DFT results

According to LDA, tetragonal Ca3SrS4 in P4/mmm has a formation energy from the elements of -2.32 eV/atom.
At the r²SCAN level, tetragonal Sr2Ca2SbBiO in I4mm (under uniaxial strain of +2% in the [001] direction, other dimensions fixed) (remark: doubtful) shows a static dielectric constant κ of 20.6.
At the MGGAC level, orthorhombic RuB in Immm shows a calculated energy gap of 0.00 eV.
At the HSE03 level, tetragonal Cu2SrO2 in I4_1/amd (uniaxially strained by +1% along [001]) shows a calculated energy gap of 2.96 eV. In experiments on unstrained Cu2SrO2 (I41/amd), the band gap is 3.3 eV (298 K).
At the HSE06 level, BaPt2Au4 in I4/mmm shows an elastic constant C33 of 198.1 GPa, an elastic constant C44 of 29.05 GPa, a Poisson's ratio (Voigt–Reuss–Hill average) of 0.378, an isotropic aggregate VP of 3.209 km s⁻¹, a vt (polycrystal) of 1.423 km s⁻¹ and an elastic Debye temperature θD of 176.6 K.
According to HSE06, orthorhombic Ca3SiO in Imma (+2% equibiaxial strain in (001)) has a calculated energy gap of 0.58 eV. In the lab, unstrained Ca3SiO (Imma) shows a band gap of 0.87 eV (powder, diffuse reflectance).
According to GGA-PBEsol, trigonal Al2GaBP4 in P3m1 (+0.5% equibiaxial strain in (0001)) has a lattice strain Δd/d0 of the (0001) planes of -0.199 %.
At the GGA-PBEsol level, CsRb2YI6 in R3 (remark: doubtful) shows an effective mass of electrons of 3.37 m0.
According to optB88-vdW, LaPt4Pd in P-6m2 has a calculated energy gap of 0.00 eV.
At the GGA-PBEsol level, orthorhombic Cu4LaSrSi4 in Cmmm (remark: doubtful) shows a ΔH_mix relative to SrCu2Si2 (I4/mmm) and LaCu2Si2 (I4/mmm) of 1.427 meV/atom.
According to rVV10, Cu2TiCl6 in R3 has a lowest ω_opt(Γ) (< 0 if imaginary) of 61.57 cm^-1.
According to HSE06, trigonal Al2GaCu2 in P-3m1 has a bulk modulus K of 98 GPa.